Simulation summary

orthorhombic MoNi [Pmma, No. 51] by SevenNet-0 (machine-learned potential) => maximum zone-centre vibrational frequency of the computational cell 214.9 1/cm
hexagonal Mn2Co2SiGe [P-6m2, No. 187], m/n superlattice, m = 1, n = 1 by AM05 => net spin moment 0.86 μB/atom
Ag2BrI, nanosheet, bilayer, parallel stacking, I above a hollow site by rev-vdW-DF2 => computed energy gap 1.16 eV
BaWNiAs2 [I-4m2] by GGA-PBEsol (remark: doubtful) => electronic density of states near the Fermi level (within about 0.4 eV) 0.712 states/eV per atom
RhSnPb [Cmce], 1 + 1 superlattice by SCAN => electronic density of states near the Fermi level (within about 0.4 eV) 0.429 states/eV per atom
CsRbC2N2 [Pm], 1 + 1 superlattice by HSE => atomic volume 24.4 Å³/atom
beta-GaN by GGA-PBEsol => Voigt–Reuss–Hill shear modulus 106.9 GPa, Young's modulus (Voigt–Reuss–Hill average) 269.7 GPa, second-order elastic constant C11 271.2 GPa, second-order elastic constant C12 146.9 GPa, second-order elastic constant C44 153.8 GPa, Poisson's ratio (Hill) 0.261 [observed: C11 285 GPa (4.7 K, picosecond acoustics); GaN (F-43m): Young's modulus 293 GPa (film, Berkovich nanoindentation), C12 149 GPa (film, 515 nm, 295 K, surface Brillouin scattering), C44 157.7 GPa (film, 515 nm, 295 K, surface Brillouin scattering); GaN (P63mc): shear modulus 118 GPa, Poisson's ratio 0.255 (isotropic average of measured elastic constants)]
cubic ScAlO3 [Pm-3m, No. 221] by r²SCAN => harmonic mean of the directional hole effective masses 0.657 mₑ
tetragonal LaFeGe [P4/nmm, No. 129] by AM05 (remark: doubtful: it includes the strain energy of another functional's geometry) => ΔEf -0.50 eV atom⁻¹
rhombohedral K2TaNbO6 [R3m, No. 160], m/n superlattice, m = 2, n = 2 by HSE => computed energy gap 3.71 eV [observed: KTa0.5Nb0.5O3 (alloy): band gap 3.6 eV]
cubic Ti3Ag [Pm-3n, No. 223] by HSE => computed energy gap 0.00 eV
SrRhNiBiSb [P4/nmm], 1 + 1 superlattice by GGA-PBEsol => atomic volume 21.7 Å³/atom
cubic Nb6TeS [F4132, No. 210], m/n superlattice, m = 2, n = 2 by r²SCAN => crystallographic density Dx 8.642 g/cm^3, mean nearest-neighbor separation 2.660 Å, lattice parameter a 10.33 Å, mean interatomic distance between tellurium and its 12 nearest neighbouring atoms 2.927 Å, mean interatomic distance between sulfur and its 12 nearest neighbouring atoms 2.849 Å
tetragonal PtPdSi [P4/nmm, No. 129] by GGA-PBEsol => electronic density of states near the Fermi level (within about 0.4 eV) 0.228 states/eV per atom
argutite (GeO2) by GGA-PBEsol => atomic volume 9.4 Å³/atom [observed: volume 9.22 Å³/atom (diffraction)]
tetragonal Hf2Zr2C [P4/mmm, No. 123], m/n superlattice, m = 3, n = 3 by BEEF-vdW => atomic volume 19.4 Å³/atom